First-principles data

MEAM (force field) run on hexagonal FeCo (space group P-6m2, No. 187), -1.5% isotropic strain within the (0001) plane finished: volume = 11.2 Å³ per atom; vs experimental value: unstrained FeCo (Pm-3m): volume = 11.66 Å³/atom (diffraction)
rev-vdW-DF2 run on rhombohedral NbTaAg2O6 (space group R3, No. 146), -2% isotropic strain within the (0001) plane finished: volume = 12.0 Å³ per atom
DFT (LDA) run on SC16 GaAs (space group Pa-3), -3% biaxial strain in the (111) plane finished: volume = 19.6 Å³ per atom; vs experimental value: unstrained GaAs (F-43m): volume = 22.59 Å³/atom (diffraction)
rev-vdW-DF2 run on monoclinic SnGeO2 (space group P21/m, No. 11) finished: volume = 18.3 Å³ per atom